Simulation summary

compound	space group	system	measured	theory	remark	result
V2NiAl2B2	Cmmm, no. 65	-	-	SevenNet-l3i5 (machine-learned potential)	-	wavenumber of the lowest-lying optical phonon at the Brillouin zone centre (negative if imaginary) 133.4 cm⁻¹
Al6NP4As	P3m1, no. 156	under 2 GPa pressure	-	M06-SX	-	theoretical band gap 1.21 eV
BeP2	P2_1/c, no. 14	under 2.5 GPa pressure	BeP2 (phase not stated) at ambient pressure: density = 2.49 g/cm³	HSE06	-	unit cell dimension a 8.099 Å; cell length b 6.795 Å; length of lattice vector c 6.986 Å; mass density 2.511 g/cm^3; nearest-neighbor distance averaged over all atoms 2.119 Å; minimum first-shell coordination distance d_min of Be 2.102 Å
GdNbO4	C2/c	+3% biaxial strain in the (001) plane	-	PBEsol+U+SOC	-	maximum spin magnetic moment on a single atom 6.808 μB; max. abs. orbital moment on a single atom 0.008 μB
NaRhAs	P2_13, no. 198	lattice fixed to that of SrRhAs	-	rMS-RPBEl	-	electronic density of states near the Fermi level (within about 0.4 eV) 0.590 states/eV per atom
K3MoSe4	I-43m, no. 217	-	-	v2-sregTM	-	electronic density of states near the Fermi level (within about 0.2 eV) 0.453 states/eV per atom; degree of spin polarisation around E_F 98.45 %; maximum spin magnetic moment on a single atom 0.792 μB
rocksalt ZrN	Fm-3m, no. 225	-	bulk modulus = 248 GPa	PBEsol	-	incompressibility 270 GPa
LuZn2SbO6	R3	-	-	HSE06	-	theoretical band gap 4.04 eV
Al2TiO5	Pnnm	at 20 GPa	Al2TiO5 (Cmcm) at ambient pressure: refractive index = 2.025 (at 589 nm, least principal value)	HSE06+BSE	-	E_b (lowest direct exciton) 1.172 eV; excitation energy of the lowest-lying bright excitonic state 4.790 eV; n(589 nm) with excitonic effects 1.908
Ta2In2O2BrCl7	P1, no. 1	-	-	r2SCAN+rVV10	-	theoretical direct band gap 1.528 eV
FeBr3	R-3	at 2 GPa	FeBr3 (R-3) at ambient pressure: ordered moment = 4.9 μB (single crystal, for Fe, 4.8 K, single-crystal neutron diffraction)	r2SCAN+rVV10	-	maximum spin magnetic moment on a single atom 3.922 μB
A15 V3Rh	-	-	-	OFR2	-	E_form -0.34 eV atom⁻¹
CO2	Pbcn, no. 60	-	-	AFQMC	-	E_coh 5.700 eV atom⁻¹
ZrSn3Se8	P-3m1, no. 164	under +1.12% shear between [11-20] and [0001]	-	PBEsol0	-	theoretical direct band gap 1.607 eV
Sc4Co3	R-3m, no. 166	-	-	SevenNet-0 (machine-learned potential)	-	cell volume per atom 17.3 A^3/atom
KMgF3	Pm-3m	on the lattice of KCdF3	-	GW (G0W0 from PBE)	-	theoretical band gap 9.42 eV
NbRu3O8	C2/m, no. 12	-	-	r2SCAN	-	unit cell dimension a 9.212 Å; cell length b 6.119 Å; length of lattice vector c 4.618 Å; mass density 6.687 g/cm^3; nearest-neighbor distance averaged over all atoms 1.967 Å; ∠(a, c) of the conventional cell 90.94 deg
Be4ZnS5	I-4m2, no. 119	-	-	PBEsol	doubtful	conduction-band effective mass 0.43 m_e
TaNb4	C2/m, no. 12	-	-	r2SCAN	-	cell volume per atom 18.0 A^3/atom
Zn3Al3Si2TaO14	P321	-	-	WC	doubtful: it includes the strain energy of another functional's geometry	E_form -2.41 eV atom⁻¹
Se2F	C2/m	-	-	vdW-DF3-opt1	-	Voigt-Reuss-Hill Poisson ratio ν_VRH 0.307
Sc4Ru3Pd	I41/amd	-	-	GAM	doubtful	relative energy E_rel (reference: P4/mmm ordering) 1.756 meV atom⁻¹
trirutile-type Li2TiF6	-	(100) in-plane biaxial strain of +0.8%	unstrained Li2TiF6 (P42/mnm): a = 4.63, c = 8.935 Å (diffraction)	r2SCAN	-	length of lattice vector c 8.924 Å; mass density 3.081 g/cm^3; nearest-neighbor distance averaged over all atoms 1.904 Å; minimum first-shell coordination distance d_min of F 1.879 Å; longest center-to-vertex distance in the F coordination polyhedron 2.064 Å; strain perpendicular to the (100) plane -0.736 %
YNbCN	P-6m2	-	-	PET-MAD-S 1.6 (machine-learned potential)	without LO-TO splitting	maximum zone-center phonon frequency (no LO-TO splitting) 658 cm⁻¹